Calculated properties

r²SCAN predicts that Rb2TlGaTe4 (I-42m) has a magnetization M of 0.00 μ_B/atom. r²SCAN gives Al6O12Pb4Te (I-43m) a G of 30 GPa and a Young's modulus (Y) of 81 GPa. r²SCAN gives Ag4Au4Li (I4/mmm) a signed distance to the hull of all other phases (positive above) of 14 meV/atom and a DOS at EF of 0.23 per eV per atom. DD-r2SCANH with spin-orbit coupling gives HgIn4P4S (R3m) a computed band gap Eg of 1.24 eV. phonons at Γ and the response to a field (r2SCAN) predicts that Au3Sb4Y3 (I-43d) (temperature: 300, bands: hse06, carriers: electrons, doping: 19) has an εs (AMSET input) of 30.9 and a ħω_po of 14 meV. r2SCAN+rVV10 gives PtSSi (Pmn21) a theoretical density of 8.48 g/cm^3 and an E_coh of 5.46 eV/atom. r²SCAN gives Fe4GeSe6 (P-4m2) a magnetization M of 0.00 μ_B/atom. G₀W₀@r2SCAN predicts that Lu2PSe (P63/mmc) has an inelastic lifetime τ of 2 eV electrons in the G0W0 approximation of 6.0 fs, a G0W0 electron inelastic scattering length at 2 eV of 3.2 nm, a G0W0 electron inelastic scattering length at 5 eV of 0.6 nm, a G0W0 hole lifetime at 2 eV of 18.1 fs and a G0W0 hole inelastic mean free path at 2 eV of 7.4 nm. r²SCAN predicts that Si3N4 (P3) has a mean atomic volume of 10.4 Å³ per atom. Experiment gives Si3N4 (P63/m) a volume of 10.39 Å³/atom (200 K, diffraction). r2SCAN, of the electrons alone, at long wavelengths gives Ti2GeO6 (Pnnm) an optical birefringence of 0.276 and a refractive index of 2.411. r2SCAN+rVV10 gives Rb3As9P2 (Pbcn) a K0 of 14 GPa. DD-r2SCANH with spin-orbit coupling predicts that Cl7Na3Sn (Cm) has a difference between the lowest direct and fundamental band gaps (E_dir − Eg) in DD-r2SCANH of 0.01 eV.